DFT results

| crystal | space group | system | method | result | expt. |
|---|---|---|---|---|---|
| Pd5B2(100) surface | C2/c | - | r²SCAN | workfunction 4.53 eV | - |
| CaGeN2 | Pbca | - | HSE06 | enthalpy of formation -0.65 eV per atom | - |
| GdHfRh2(211) surface | Fm-3m | - | r²SCAN | surface formation energy 1.42 J/m2 | - |
| Nb2Te2Se | P21/m | - | r2SCAN+rVV10 | bulk modulus K 37 GPa | - |
| Nd8BiCr7O24 | P-1 | - | r2SCAN+U | enthalpy of formation -3.02 eV per atom | - |
| CaTiAs2(10-14) surface | R-3m | - | RPBE | Cl adsorption energy (RPBE) -0.911 eV | - |
| Bi2Zr4O11 | C2/c | - | r2SCAN, without spin-orbit coupling, over all directions | electron effective mass m* 0.83 m_0 | - |
| Cu4Be | I4/mmm | - | r²SCAN | elongation of the equilibrium crystal shape 1; flatness of the equilibrium crystal shape 1.08; weighted surface energy γ̄ (Wulff shape) 1.75 J/m2; E_form (5 nm NP) 0.117 eV per atom; sphericity of the Wulff shape 0.94 | - |
| CaCu5-type YFe5(10-11) surface | P6/mmm | - | r²SCAN | surface formation energy 2.04 J/m2 | - |
| ZnMoO4 (zinc molybdenum oxide) | P-1 | - | HSE06 | calculated lowest direct bandgap 5.37 eV; calculated Eg^SOC 5.31 eV; crystal density 4.26 g/cm^3; energy above the lowest-energy combination of other phases -23 meV/atom | optical gap 3.96 eV (roughly, as the cut-off of a 2 mm thickness, at an unstated temperature, by optical transmission, on a single crystal), density 4.34 g/cm³ |
| V2Rh5Ge(201) surface | Pbam | - | r²SCAN | DFT-r2SCAN adsorption energy of atomic oxygen -1.043 eV | - |
| Sc3ReO(10-1) surface | C2/m | - | r²SCAN | surface formation energy 1.51 J/m2 | - |
| PtGeSe | Pca21 | - | r²SCAN | r2SCAN electronic dielectric constant 18.81 | - |
| MgSnN2 | Pna21 | - | HSE06 | calculated lowest direct bandgap 2.32 eV; calculated Eg^SOC 2.32 eV; crystal density 5.13 g/cm^3; energy above the lowest-energy combination of other phases -35 meV/atom | MgSnN2 (alloy, Fm-3m): band gap 2.3 eV |
| YSb3O9 | P21/m | - | r²SCAN | EST (hole) 0.936 eV; self-trapped hole level depth 1.98 eV | - |
| CsAg3Se2 | C2/m | - | r2SCAN+rVV10 | net magnetic moment μ 0.00 μ_B/atom | - |
| CuGa5S8 | F-43m | - | r²SCAN | enthalpy of formation -0.69 eV per atom | - |
| CdIn2Ga2P4Se | R3m | neutral V(Se) center | r2SCAN+rVV10 | change in net spin moment caused by a single vacancy 0.00 μB | - |
| Pb3TiO5(101) surface | P21 | - | band alignment in G0W0 (on r2SCAN's bands) | quasiparticle ionisation energy (IE) from G_0W_0 6.36 eV; one-shot GW electron affinity at the most stable facet 2.41 eV | - |
| Ga3VO7 | R3m | - | r²SCAN | crystal density 4.73 g/cm^3; energy above the lowest-energy combination of other phases 22 meV/atom; cohesive energy 5.21 eV per atom | - |
| BaSn2O3 | C2/c | - | r²SCAN | elastic shear modulus 18 GPa; Young's modulus (Y) 48 GPa | - |
| Hf3GaC2 | P63/mmc | - | PBEsol | net magnetic moment μ 0.00 μ_B/atom | - |
| BaSe2S | P-421m | start: HSE06 | GW (G0W0@HSE06) | calculated VBM–CBM gap 2.59 eV | - |
| KInSb4 | Pnma | - | r2SCAN+rVV10 | bulk modulus K 24 GPa | - |